optB88-vdW//rev-vdW-DF2 run on γ-Rh2Zn11 (remark: not checked against measurements) finished: formation energy per atom = -0.23 eV/atom
r²SCAN+rVV10//rev-vdW-DF2 run on hexagonal NbB2 (remark: not checked against measurements) finished: formation energy per atom = -0.77 eV/atom [observed: formation enthalpy -247 kJ/mol (298 K, oxygen bomb calorimetry)]
r²SCAN+rVV10//rev-vdW-DF2 run on orthorhombic Mo5Al22 (Fdd2) finished: formation energy per atom = -0.28 eV/atom
RPBE on r²SCAN geometries run on orthorhombic NiSi (Pnma) finished: formation energy per atom = -0.46 eV/atom [observed: formation enthalpy -86.3 kJ/mol, or -0.447 eV/atom]
optB88-vdW//rev-vdW-DF2 run on C15 ZrZn2 (remark: not checked against measurements) finished: formation energy per atom = -0.29 eV/atom [observed: formation enthalpy -148 kJ/mol, or -0.512 eV/atom (298 K)]
RPBE//rev-vdW-DF2 run on marcasite-type RuP2 (remark: not checked against measurements) finished: formation energy per atom (from solid Ru and black phosphorus) = -0.61 eV/atom
optB88-vdW//rev-vdW-DF2 run on D011 NiAl3 finished: formation energy per atom = -0.43 eV/atom [observed: formation enthalpy -152 kJ/mol (ε, 298 K)]
rev-vdW-DF2 run on Ni5P2 (P63cm) (remark: not checked against measurements; has imaginary modes) finished: formation energy per atom (from solid Ni and black phosphorus) = -0.46 eV/atom
RPBE//rev-vdW-DF2 run on monoclinic VO3 (C2/m) (remark: not checked against measurements; has imaginary modes; open d shells are described poorly without a U) finished: formation energy per atom = -1.86 eV/atom
RPBE//rev-vdW-DF2 run on B2 ScAl (Pm-3m) finished: formation energy per atom = -0.43 eV/atom
optB88-vdW//rev-vdW-DF2 run on rhombohedral B13C2 (remark: not checked against measurements) finished: formation energy per atom = -0.10 eV/atom
optB88-vdW//rev-vdW-DF2 run on D022 NbAl3 finished: formation energy per atom = -0.42 eV/atom